Computed values

| Crystal | Symmetry | experiment | Method | V/N [Å³ per atom] |
|---|---|---|---|---|
| vanadium platinum oxide (V3PtO) | Pm-3m, cubic | - | r²SCAN | 13 |
| lead palladium fluoride (PbPdF6) | R-3, rhombohedral | - | r²SCAN | 15 |
| lanthanum vanadium boride (LaV2B6) | Immm, orthorhombic | - | PBE | 10 |
| sodium zirconium niobium nitride (NaZr2NbN4) | Cmmm, orthorhombic | - | r²SCAN | 12 |
| scandium cadmium carbide (Sc3CdC) | Pm-3m, cubic | - | r²SCAN | 19 |
| In3AlSe5S | P1, triclinic | - | r2SCAN+rVV10 | 28 |
| Ra2LaSbO6 | Fm-3m, cubic | - | r²SCAN | 17 |
| Sc3C2Cl | P-3m1, trigonal | - | rev-vdW-DF2 | 15 |
| AuCrSeS | R3m, rhombohedral | - | r²SCAN | 21 |
| ZnSb2Po2I4 | P3m1, trigonal | - | HSE06+D3 | 35 |
| CaZnTi2O6 | R3 | - | r²SCAN | 11 |
| BaCdSnAs2 | Cmc21 | - | r2SCAN+rVV10 | 30 |
| NaAg2 | Fd-3m | volume = 20.72 Å³/atom (diffraction) | r²SCAN | 21 |
| LiCa3SnSb | Pmc21 | - | r²SCAN | 29 |
| BiTaO4 | P2/c | BiTaO4 (Pnna): volume = 13.72 Å³/atom (diffraction) | r²SCAN | 13 |
| yttrium ruthenium rhodium chloride (Y7Ru2Rh4Cl2) | I4/mmm, tetragonal | - | r2SCAN+rVV10 | 20 |
| RbNaBe2(BO3)2 | P-3m1, trigonal | - | HSE06 | 13 |
| intermetallic K3NaSr4Bi4 | P-3m1, trigonal | - | r²SCAN | 36 |
| thallium telluride (TlTe3) | Cmcm, orthorhombic | - | r2SCAN+rVV10 | 36 |
| Tl4Al3Ge3O12Br | P-43n, cubic | - | r²SCAN | 19 |
| Na2Si2Se5 | Cmcm, orthorhombic | - | r2SCAN+rVV10 | 26 |
| strontium gold silicide (Sr2AuSi3) | Fmmm, orthorhombic | - | r²SCAN | 24 |
| barium cerium fluoride (BaCeF6) | R-3, rhombohedral | - | r²SCAN | 15 |
| thallium mercury tin selenide (Tl2HgSnSe4) | I-42m, tetragonal | - | r²SCAN | 29 |
| CaSi2H4I2 | C2/m | - | rev-vdW-DF2 | 21 |
| lithium manganese phosphide (Li2MnP2) | P-3m1, trigonal | - | r²SCAN | 15 |
| LiGe2As3 | Imm2, orthorhombic | - | r²SCAN | 23 |
| Cs3BN2 | C2/c | - | r2SCAN+rVV10 | 25 |
| yttrium scandium germanide (Y3Sc2Ge3) | P63/mcm, hexagonal | - | PBE | 23 |
| intermetallic HfRh2Pd | P4/mmm, tetragonal | - | PBEsol | 15 |
| ThCTe | C2/m, monoclinic | - | vdW-DF3-opt2 | 26 |
| strontium thioaluminate | I422, tetragonal | - | r²SCAN | 24 |